DFT results

Within DFT-HSE06, Sc₃LaAs₄Se₄ (space group Pm, #6) (biaxially strained by +0.75% in the (010) plane) is found to have a computed minimum direct band gap of 0.957 eV, an E(ε) − E(0) of 0.703 meV per atom and a mean in-plane stress σ_∥ (positive = tensile) of 1.029 GPa.
Within DFT-HSE06, GaSc2N3 (space group Cmcm) (-3% biaxial strain in the (100) plane) is found to have a computed minimum direct band gap of 2.237 eV.
SnPb₂S₃ (space group Amm2, #38) (-1.5% axial strain in the [001] direction) was studied in PBEsol0, where its computed minimum direct band gap equals 1.709 eV.
SrFe2O4 (space group Imma) was studied in DFT-r2SCAN, where its computed minimum direct band gap equals 0.920 eV.
Within Hartree-Fock, C-type lutetium pyrosilicate is found to have a computed minimum direct band gap of 15.00 eV. Measurements on it find an optical gap of 7.15 eV (10 K, exciton peak in synchrotron VUV luminescence excitation).
PbNb₂O₆ (space group C2/c, #15) was studied in DFT-HSE06, where its computed minimum direct band gap equals 4.004 eV.
Ag₅FBr₄ (space group I4/mmm, #139) was studied in B3LYP, where its computed minimum direct band gap equals 2.656 eV.
Within DFT-HSE06, Pb7SnSe8 (space group Fm-3m) (-1% biaxial strain in the (001) plane) is found to have a computed minimum direct band gap of 0.268 eV, an E(ε) − E(0) of 2.662 meV per atom and a mean in-plane stress σ_∥ (positive = tensile) of -1.474 GPa.
LuYH₂O₂S₂ (space group Pm, #6) (+2.4% (001) biaxial strain, out-of-plane dimension fixed) was studied in DSH, where its computed minimum direct band gap equals 5.071 eV and its median energy of optical transitions equals 8.847 eV.
Pb2ZrSnO6 (space group Pmm2) (-1% biaxial strain in the (001) plane) was studied in DFT-HSE06, where its computed minimum direct band gap equals 3.987 eV, its direction-averaged hole mass m_h (harmonic mean) equals 0.836 m₀, its E(ε) − E(0) equals 2.633 meV per atom and its mean in-plane stress σ_∥ (positive = tensile) equals -2.990 GPa.
Mg₃BeS₂Se₂ (space group R3m, #160) was studied in DFT-HSE06, where its computed minimum direct band gap equals 3.778 eV.
tungsten thiotetrabromide (space group P1̄, #2) was studied in HSE12s, where its computed minimum direct band gap equals 2.232 eV and its median energy of optical transitions equals 5.150 eV.
Cu₂SiS₂Te (space group Imm2, #44) was studied in DFT-PBEsol, where its computed minimum direct band gap equals 0.886 eV.
CdZrF6 (space group P-31c) (-1% biaxial strain in the (0001) plane) was studied in CAM-B3LYP, where its computed minimum direct band gap equals 11.35 eV.
GaAl₃Ag₄Te₈ (space group Cm, #8) (ε = -4.5% along [001], all other strain components zero) was studied in DFT-HSE06 (remark: doubtful), where its computed minimum direct band gap equals 0.536 eV.
Within GW (G0W0@r²SCAN), ZnPbTe₂ (space group R3m, #160) (biaxially strained by -1% in the (0001) plane) is found to have a computed minimum direct band gap of 1.495 eV.
Within r²SCAN0, monosilane (space group C2/c, #15) (at 4 GPa) is found to have a computed minimum direct band gap of 7.883 eV.
Al4PAsSb2 (space group Cm) (+3% uniaxial strain along [001], other dimensions held) was studied in GW (G0W0@r²SCAN), where its computed minimum direct band gap equals 1.773 eV.
Within CAM-B3LYP, orthorhombic lead monoxide (+1.6% axial strain in the [001] direction) is found to have a computed minimum direct band gap of 6.308 eV. When unstrained PbO (P4/nmm) is measured, the smallest direct gap is 2.84 eV (300 K, optical absorption).
Within DFT (LDA), C₄H₇BrINTe₂ (space group Cc, #9) (at 3 GPa) is found to have a computed minimum direct band gap of 1.531 eV.
Within TPSSh, BiGaZn₂O₆ (space group R3, #146) is found to have a computed minimum direct band gap of 1.216 eV.
Within HSE06@PBE, KO (space group P63/mmc) is found to have a computed minimum direct band gap of 4.277 eV.
Within DFT-PBEsol, YCaNa₃Se₄ (space group P4̄3m, #215) is found to have a computed minimum direct band gap of 2.667 eV.
Within DFT-PBEsol, SnZrBaO₅ (space group C2/c, #15) is found to have a computed minimum direct band gap of 2.443 eV.
ordered GeS₀.₅Te₀.₅ (space group Pmc2₁, #26) was studied in DFT-HSE06, where its computed minimum direct band gap equals 1.181 eV.
Within RS-DDH, carbon tetrabromide (space group C2/c, #15) (at 8 GPa) is found to have a computed minimum direct band gap of 4.335 eV.
SiNH₆F (space group R3m, #160) (at 0.5 GPa) was studied in rev-vdW-DF2, where its computed minimum direct band gap equals 4.876 eV.
α-Al₄SiC₄ (+1% axial strain in the [0001] direction) was studied in DFT-HSE06, where its computed minimum direct band gap equals 2.710 eV, its E(ε) − E(0) equals 1.330 meV per atom and its applied uniaxial stress (σ > 0 for tension) equals 3.916 GPa. Experiment gives unstrained Al4SiC4 (hexagonal wurtzite-type Al4SiC4, P63mc) a smallest direct gap of 3.2 eV (phase modulated spectroscopic ellipsometry).
TaRb₃Te₄ (space group I4̄3m, #217) (+3.6% (001) biaxial strain, out-of-plane dimension fixed) was studied in DFT-HSE06, where its computed minimum direct band gap equals 2.112 eV, its direction-averaged hole mass m_h (harmonic mean) equals 0.958 m₀, its E(ε) − E(0) equals 9.379 meV per atom and its mean in-plane stress σ_∥ (positive = tensile) equals 0.824 GPa.
Within GW (G0W0@HSE06), Ge2SeTe (space group Pmn21) (-1.2% biaxial strain in the (010) plane) is found to have a computed minimum direct band gap of 0.950 eV.
TiBaS₄ (space group C2/c, #15) (biaxially strained by +1% in the (100) plane) was studied in DFT-HSE06, where its computed minimum direct band gap equals 2.425 eV.
Within r²SCAN+rVV10, a two-dimensional (2D) nanosheet of SnGeBi₄Se₈ (remark: doubtful: the gap is so narrow that the bands may be crossed or inverted) is found to have a computed minimum direct band gap of 0.382 eV.